Measurements on Pb5Ge3O11 (P-6) find a volume of 16.79 Å³/atom (diffraction). With DFT-r2SCAN, we obtain for lead germanate (space group No. 174) a volume of 17 Å³ per atom.

Experiment gives PtS (P42/mmc) an optical gap of 0.8 eV (298 K). Calculations on platinum(II) sulfide (space group No. 84) with DFT-HSE06 yield a theoretical least direct gap of 1.38 eV.

With DFT-HSE06, we obtain for Sc2PtBaS6 (space group No. 2) a theoretical band gap of 2.1 eV.

With DD-r2SCANH with spin-orbit coupling, we obtain for defect chalcopyrite cadmium thiogallate an excess of the least direct gap over the band gap by DD-r2SCANH of 0.00 eV.